First-principles data

Crystal, Symmetry, Case, expt., Method, Remark, Result
erbium niobate (ErNbO4), I-4m2, -1% equibiaxial strain in (001), -, PBEsol, -, net magnetic moment μ 0.50 μB/atom
Cl4 Mg1 Zn1, C2/m, +1.6% equibiaxial strain in (100), -, r2SCAN+D4, -, computed energy band gap 4.97 eV
Hg2Mg2S3Se, P3m1, -, -, GW (G₀W₀@PBE), -, computed smallest valence-to-conduction band gap at the same k-point 1.063 eV
Ag1 Ga1 La2, P4/mmm, at 6 GPa, -, LDA, -, computed energy band gap 0.00 eV
Hf1 O6 Pb2 Sn1, Pmm2, -, -, PBEsol, -, crystal density 9.670 g cm⁻³; average nearest-neighbor distance 2.131 Å; unit cell dimension a 4.097 Å; cell length b 8.147 Å; cell length c 4.155 Å; mean Hf-site bond distance (CN = 5) 2.046 Å
Nb1 O4 Ru1, Cmmm, -, -, PBEsol, -, net magnetic moment μ 0.05 μB/atom
Ag1 Ru1 Ta1 Ti1, F-43m, at 2 GPa, -, r2SCAN, -, DOS near EF (about ±0.2 eV) 0.727 states/eV per atom; average band velocity magnitude at EF 2.574 10⁵ m/s
Y2GaAlO6, P-6m2, on the lattice of Sc2GaAlO6, -, PBEsol, -, average nearest-neighbor distance 1.909 Å; mean Y-site bond distance (CN = 6) 2.164 Å
Al1 N2 Sc1, Cm, -, -, PET-OMat-S+D3(BJ) (machine-learned potential), -, volume 9.8 A^3/atom
Hf1 In2 Si2 Zr1, P-3m1, at 8 GPa, -, PBE, -, relative volume change -6.779 %
As1 Bi1 K4 Zn1, R3m, -, -, PBE, -, conduction-band effective mass 0.20 mₑ
Bi1 O6 Sn2 Ta1, Fm-3m, constrained to the Pb2BiTaO6 lattice, -, PBE, -, average nearest-neighbor distance 2.230 Å; mean Sn-site bond distance (CN = 12) 3.041 Å
Pb4 Pd1, Ccce, -, -, PBEsol, -, unit cell dimension a 6.710 Å; cell length b 12.20 Å; cell length c 6.568 Å; crystal density 11.56 g cm⁻³; average nearest-neighbor distance 2.863 Å; shortest Pd nearest-neighbour distance 2.863 Å
Hf3 In1 N4, Pm-3m, -, -, MACE-MPA-0 (machine-learned potential), -, E_form -1.19 eV per atom
W2Mo2S3Se5, P3m1, -, -, SCAN, doubtful: it includes the strain energy of another functional's geometry, E_form -0.70 eV per atom
Hf1 N5 Ta1 Ti3, R3m, -, -, SevenNet-l3i5 (machine-learned potential), without LO-TO splitting, ω_max(Γ) 550 1/cm
arsenic telluride (As2Te3), C2/m, uniaxially strained by +1.6% along [100], "unstrained As2Te3 (alpha, monoclinic, C2/m): band gap 0.46 eV", HSE06@PBE, -, computed energy band gap 0.58 eV
C3 N3 Nb2 Zr4, P-3m1, "P-3m1 ordered phase, 33% dissimilar pairs", -, revPBE, doubtful: it includes the strain energy of another functional's geometry, E_form -1.13 eV per atom
lanthanum cobaltite (LaCoO3), Imma, -1.5% equibiaxial strain in (010), -, PBEsol, -, DOS near EF (about ±0.2 eV) 0.690 states/eV per atom; spin polarisation in the vicinity of the Fermi level -65.24 %; maximum site-projected spin moment 1.091 Bohr magnetons; E_strain 4.561 meV per atom; direction-averaged in-plane stress σip (positive for tension) -4.566 GPa
NbSnSe2Te2, P-6m2, at 3 GPa, -, PBE+D3(BJ), -, computed energy band gap 0.00 eV
Nb1 Ru2 Ta1, P4/mmm, -, -, r2SCAN, -, volume 16.0 A^3/atom
B1 Ga1 P2, P-6m2, -, -, rVV10, without LO-TO splitting, ω_max(Γ) 587 1/cm
cubic spinel zinc indate, -, -, -, PBEsol, -, bulk elastic modulus 150 GPa
Hg4 S5 Zn1, R3m, -, -, PET-MAD-S 1.6 (machine-learned potential), -, bulk elastic modulus 57 GPa